Simulation summary

We ran r2SCAN+D3(BJ) on Sb2AsO2 (C2/m) and found that its volume is 20.0 Å³ per atom.

We ran DFT-PBEsol on cubic V6OsCo (Pm-3) and found that its volume is 12.7 Å³ per atom.

We ran DFT-HSE06 on tetragonal Li4Au3Sb (I4/mmm) and found that its volume is 16.0 Å³ per atom.

We ran DFT-r2SCAN on monoclinic Mg2AgAu3Zn10 (Cm) and found that its volume is 16.0 Å³ per atom.

When tetragonal Pd6PbSb (P4/mmm) is calculated with DFT-r2SCAN, the volume is 16.6 Å³ per atom.

We ran DFT-PBEsol on orthorhombic KAgO2 (Pmmm) (biaxial ε_∥ = -1%, (001) plane) and found that its volume is 15.3 Å³ per atom.

When Ca4Ir4Ga2SiGe (I4mm) is calculated with DFT-r2SCAN, the volume is 20.5 Å³ per atom.

We ran DFT-r2SCAN on orthorhombic SnSb2Se2Te2 (Imm2) and found that its volume is 31.5 Å³ per atom.

When trigonal HfCo2NiSi5 (P3m1) (+1.6% uniaxial deformation along [0001]) is calculated with GFN1-xTB (tight binding), the volume is 15.5 Å³ per atom.

We ran DFT-PBEsol on wurtzite-stannite Cu2MnGeSe4 and found that its volume is 21.7 Å³ per atom.

When orthorhombic Ru6Al5Si (Cmmm) is calculated with HSEsol, the volume is 12.7 Å³ per atom.

When 4H-Ge is calculated with PET-MAD-S 1.6 (machine-learned potential), the volume is 23.0 Å³ per atom. In experiments on Ge (Fd-3m), the volume is 22.63 Å³/atom (diffraction).

We ran vdW-DF3-opt2 on tetragonal Rb2SrCdBi2 (P-4m2) and found that its volume is 39.9 Å³ per atom.

When orthorhombic CrCo5 (Cmmm) is calculated with DFT-PBEsol (remark: doubtful), the volume is 10.3 Å³ per atom.

We ran PET-OMat-S (machine-learned potential) on rhombohedral MnNbO3 (R-3c) and found that its volume is 12.1 Å³ per atom.

When NiAs-type PtSn (P63/mmc) (biaxial ε_∥ = +2.25%, (11-20) plane) is calculated with PET-OMat-S (machine-learned potential), the volume is 21.1 Å³ per atom. Experiment gives unstrained PtSn (P63/mmc) a volume of 19.81 Å³/atom (diffraction).